Computed values

With r2SCAN+rVV10, we obtain for orthorhombic ordered La2Se0.5S2.5 (Immm) a shear modulus of 26.5 GPa, a Young's modulus of 70.1 GPa, a Poisson ratio of 0.32, a density of 4.59 g/cm³, a hydrostatic bulk modulus of 65.7 GPa and a universal anisotropy index of 0.88.
With r2SCAN, we obtain for tetragonal Ag4YSr3 (P4/mmm) a shear modulus of 17.0 GPa, a Young's modulus of 44.2 GPa, a Poisson ratio of 0.30, a density of 5.80 g/cm³, a hydrostatic bulk modulus of 37.4 GPa and a universal anisotropy index of 0.04.
With r2SCAN, we obtain for triclinic BaAl2P4O14 (P-1) a shear modulus of 59.3 GPa, a Young's modulus of 139 GPa, a Poisson ratio of 0.17, a density of 3.36 g/cm³, a hydrostatic bulk modulus of 67.1 GPa and a universal anisotropy index of 0.31.
Calculations on triclinic Ti2O9P2 (P-1) with r2SCAN yield a shear modulus of 19.5 GPa, a Young's modulus of 47.3 GPa, a Poisson ratio of 0.22, a density of 2.52 g/cm³, a hydrostatic bulk modulus of 11.7 GPa and a universal anisotropy index of 11.
Calculations on orthorhombic In3PTe3 (Pmn21) with r2SCAN+rVV10 yield a shear modulus of 18.2 GPa, a Young's modulus of 46.5 GPa, a Poisson ratio of 0.28, a density of 5.51 g/cm³, a hydrostatic bulk modulus of 34.5 GPa and a universal anisotropy index of 1.1.
With r2SCAN, we obtain for ZrTi2Al3 (Cmmm) a shear modulus of 73.1 GPa, a Young's modulus of 180 GPa, a Poisson ratio of 0.23, a density of 4.30 g/cm³, a hydrostatic bulk modulus of 112 GPa and a universal anisotropy index of 0.70.
With r2SCAN, we obtain for trigonal Zn2Ag2Sr3P4 (P-3m1) a shear modulus of 40.6 GPa, a Young's modulus of 101 GPa, a Poisson ratio of 0.24, a density of 4.97 g/cm³, a hydrostatic bulk modulus of 63.5 GPa and a universal anisotropy index of 0.10.
Calculations on PdPt5Zn6 (P2/m) with r2SCAN yield a shear modulus of 71.2 GPa, a Young's modulus of 190 GPa, a Poisson ratio of 0.33, a density of 14.5 g/cm³, a hydrostatic bulk modulus of 191 GPa and a universal anisotropy index of 0.61.
With r2SCAN, we obtain for orthorhombic Ga3Y2Si (Pmm2) a shear modulus of 66.4 GPa, a Young's modulus of 159 GPa, a Poisson ratio of 0.20, a density of 5.69 g/cm³, a hydrostatic bulk modulus of 85.4 GPa and a universal anisotropy index of 0.16.
Calculations on monoclinic Y4SiSeS2 (P2/m) with r2SCAN yield a shear modulus of 54.3 GPa, a Young's modulus of 134 GPa, a Poisson ratio of 0.23, a density of 4.77 g/cm³, a hydrostatic bulk modulus of 83.2 GPa and a universal anisotropy index of 0.72.
Calculations on monoclinic LaCa2SrSe4 (P2/m) with r2SCAN+rVV10 yield a shear modulus of 35.3 GPa, a Young's modulus of 87.6 GPa, a Poisson ratio of 0.24, a density of 4.73 g/cm³, a hydrostatic bulk modulus of 56.6 GPa and a universal anisotropy index of 0.96.
Calculations on monoclinic C2AS (P21) with r2SCAN yield a shear modulus of 54.7 GPa, a Young's modulus of 141 GPa, a Poisson ratio of 0.28, a density of 3.06 g/cm³, a hydrostatic bulk modulus of 108 GPa and a universal anisotropy index of 0.52. When Ca2Al2SiO7 (gehlenite, P-421m) is measured, the density is 3 g/cm³. When Ca2Al2SiO7 (alloy, P-421m) is measured, the bulk modulus is 106.1 GPa (synchrotron X-ray diffraction).
With r2SCAN, we obtain for tetragonal Au3Ni (P4/mmm) a shear modulus of 32.9 GPa, a Young's modulus of 92.5 GPa, a Poisson ratio of 0.40, a density of 17.2 g/cm³, a hydrostatic bulk modulus of 162 GPa and a universal anisotropy index of 3.3.
Calculations on tetragonal Zn3WTi4 (P4/mmm) with r2SCAN yield a shear modulus of 61.3 GPa, a Young's modulus of 159 GPa, a Poisson ratio of 0.30, a density of 7.59 g/cm³, a hydrostatic bulk modulus of 130 GPa and a universal anisotropy index of 1.2.
With r2SCAN, we obtain for tetragonal Ga4InPd3La2 (P-4m2) a shear modulus of 30.4 GPa, a Young's modulus of 82.6 GPa, a Poisson ratio of 0.36, a density of 8.05 g/cm³, a hydrostatic bulk modulus of 97.7 GPa and a universal anisotropy index of 0.98.
Calculations on rhombohedral Ga4Rh2CoY (R-3m) with r2SCAN yield a shear modulus of 54.9 GPa, a Young's modulus of 143 GPa, a Poisson ratio of 0.30, a density of 8.27 g/cm³, a hydrostatic bulk modulus of 118 GPa and a universal anisotropy index of 1.6.
With r2SCAN, we obtain for monoclinic GaCoLa (C2/m) a shear modulus of 32.8 GPa, a Young's modulus of 83.4 GPa, a Poisson ratio of 0.27, a density of 7.41 g/cm³, a hydrostatic bulk modulus of 54.8 GPa and a universal anisotropy index of 3.7.
With r2SCAN, we obtain for Ag2SiS3 (Cc) a shear modulus of 13.9 GPa, a Young's modulus of 38.6 GPa, a Poisson ratio of 0.39, a density of 4.44 g/cm³, a hydrostatic bulk modulus of 56.1 GPa and a universal anisotropy index of 1.6. Experimentally, Ag2SiS3 (monoclinic, P21/c) has a density of 4.3988 g/cm³ (calculated from X-ray cell).
Calculations on monoclinic Nb2Hf2C3 (C2/m) with r2SCAN yield a shear modulus of 146 GPa, a Young's modulus of 357 GPa, a Poisson ratio of 0.23, a density of 10.2 g/cm³, a hydrostatic bulk modulus of 216 GPa and a universal anisotropy index of 0.17.
With r2SCAN, we obtain for tetragonal AuIrCa2N (P4/mmm) a shear modulus of 48.2 GPa, a Young's modulus of 123 GPa, a Poisson ratio of 0.28, a density of 8.42 g/cm³, a hydrostatic bulk modulus of 79.6 GPa and a universal anisotropy index of 2.4.
With r2SCAN+rVV10, we obtain for Ba3Pt4Bi4 (Immm) a shear modulus of 16.4 GPa, a Young's modulus of 45.7 GPa, a Poisson ratio of 0.39, a density of 10.6 g/cm³, a hydrostatic bulk modulus of 67.4 GPa and a universal anisotropy index of 5.8.
With r2SCAN, we obtain for tetragonal In5Ru4La9 (I4/mmm) a shear modulus of 22.6 GPa, a Young's modulus of 59.5 GPa, a Poisson ratio of 0.32, a density of 7.47 g/cm³, a hydrostatic bulk modulus of 53.3 GPa and a universal anisotropy index of 1.3.
Calculations on monoclinic iron(III) selenate (P21/c) with r2SCAN+U yield a shear modulus of 35.4 GPa, a Young's modulus of 86.6 GPa, a Poisson ratio of 0.22, a density of 3.90 g/cm³, a hydrostatic bulk modulus of 49.1 GPa and a universal anisotropy index of 0.38.
With r2SCAN, we obtain for tetragonal Pt3BaSi (P4mm) a shear modulus of 48.1 GPa, a Young's modulus of 128 GPa, a Poisson ratio of 0.33, a density of 12.6 g/cm³, a hydrostatic bulk modulus of 126 GPa and a universal anisotropy index of 0.17.